Calculated properties

trigonal KLuSe2 in P-3m1, no. 164, (10-10) plane strained biaxially by +2% by GGA-PBEsol (remark: without LO-TO splitting) → top optical phonon 179 cm⁻¹
Heusler MnCo2Sn by LDA → volume 12 Å³ per atom [lab value: volume 13.57 Å³/atom (diffraction)]
Hg3BiClI2 in Pm by GGA-PBEsol → calculated band gap 0.0 eV
HfCuSi2 in P4/nmm, -1.2% biaxial strain in the (001) plane by MGGAC → density of states within about 0.2 eV of the Fermi level 0.355 states/eV per atom
rhombohedral NiCoO2 in R-3m, no. 166, (0001) plane strained biaxially by +2.4% by MACE-MPA-0 (machine-learned potential) → energy relative to the unstrained cell 7.018 meV/atom, mean in-plane stress, positive in tension 3.814 GPa
tetragonal RuCu3 in I4/mmm, no. 139 by LDA → density of states within about 0.2 eV of the Fermi level 1.119 states/eV per atom, mean Fermi velocity 1.701 10⁵ m/s
TiNi2Pb in Fm-3m, on the lattice of TiNi2Sn by GGA-PBEsol (remark: without LO-TO splitting) → top optical phonon 208 cm⁻¹
cubic Sr2Sn in Fm-3m, no. 225 by DD-RSH-CAM → calculated band gap 0.9 eV
tetragonal Ba2ZrS2Te2 in I4/mmm, no. 139 by revM06 → calculated smallest direct gap 2.043 eV
cubic MnAl (manganese aluminum) in Pm-3m, no. 221, +2% biaxial strain parallel to (111), zero out-of-plane strain by TPSS → net moment 1.6 μB per atom
wurtzite cadmium(II) selenide, -0.75% uniaxial strain parallel to [11-20] by r²SCAN → lattice constant a 4.347 Å, lattice constant c 7.096 Å, density 5.504 g/cm³, mean distance to the nearest neighbour 2.654 Å, shortest distance from Cd to its first shell of neighbours 2.654 Å, longest distance from Cd to its first shell of neighbours 2.662 Å [lab value: unstrained CdSe (P63mc): a = 6.05 Å; unstrained CdSe (hexagonal, class 6mm, P63mc): density 5.68 g/cm³]
orthorhombic GeH3Cl (monochlorogermane) in Cmc2_1, no. 36, external pressure of 4 GPa by r²SCAN+D3(BJ) (remark: without LO-TO splitting) → top optical phonon 2296 cm⁻¹
orthorhombic V2Al in Cmcm, no. 63, (010) plane strained biaxially by +2% by GGA-PBEsol (remark: without LO-TO splitting) → top optical phonon 385 cm⁻¹
hexagonal AuZn in P-6m2, no. 187 by rev-vdW-DF2 (remark: doubtful) → mean Fermi velocity 9.954 10⁵ m/s
rhombohedral AlCdInO4 in R3m, no. 160 by GGA-PBEsol → lowest optical phonon at the zone centre (negative if imaginary) 68.09 cm⁻¹
hexagonal CrS (chromous sulfide) in P6_3/mmc, no. 194, in the CrSe lattice by MACE-MPA-0 (machine-learned potential) → lowest optical phonon at the zone centre (negative if imaginary) 73.67 cm⁻¹
rhombohedral SrBi2ZrO6 in R3, no. 146, external pressure of 8 GPa by TM → volume 14 Å³ per atom
KCu4S3 in P4/mmm by PET-OMat-S (machine-learned potential) → volume 18 Å³ per atom
HfTiSe2Te2 in P3m1 by r²SCAN+D3(BJ) → calculated band gap 0.0 eV
tetragonal Ag2HgSnS4 in I-42m, no. 121 by r²SCAN → lowest optical phonon at the zone centre (negative if imaginary) 23.32 cm⁻¹
tetragonal YRh2NiB in P4/mmm, no. 123 by LDA → volume 13 Å³ per atom
rhombohedral ordered In0.5Al0.5P0.75Sb0.25 in R3m, no. 160 by GW (G₀W₀@r²SCAN) → calculated smallest direct gap 1.340 eV
tetragonal Sc2NiAg in P4/mmm, no. 123 by r²SCAN → volume 18 Å³ per atom
orthorhombic Y2Se2Te in Immm, no. 71 by r²SCAN → elastic Debye temperature 231.7 K
cubic MgTiRuIr in F-43m, no. 216, (111) plane strained biaxially by -1% by PET-MAD-S 1.6 (machine-learned potential) → volume 14 Å³ per atom
cubic Ce3FeN in Pm-3m, no. 221 by GGA-PBEsol (remark: not the ground state) → bulk modulus 81 GPa
monoclinic InZr2N3 in C2/m, no. 12 by HISS → volume 12 Å³ per atom
SrAg2Se2 in P-3m1 by HSE → calculated smallest direct gap 1.447 eV
tetragonal NbNi2Al in P4/mmm, no. 123 by r²SCAN+rVV10 → energy of formation -0.4 eV per atom
tetragonal ScRu2GeP in I4mm, no. 107 by TM → volume 16 Å³ per atom
tetragonal Zr2Si (dizirconium silicide) in I4/mcm, no. 140, (001) plane strained biaxially by +0.8% by PET-OMat-S (machine-learned potential) → energy relative to the unstrained cell 1.754 meV/atom, mean in-plane stress, positive in tension 1.832 GPa
YAgSe2 in P-421m by evGW0@r²SCAN → calculated band gap 1.9 eV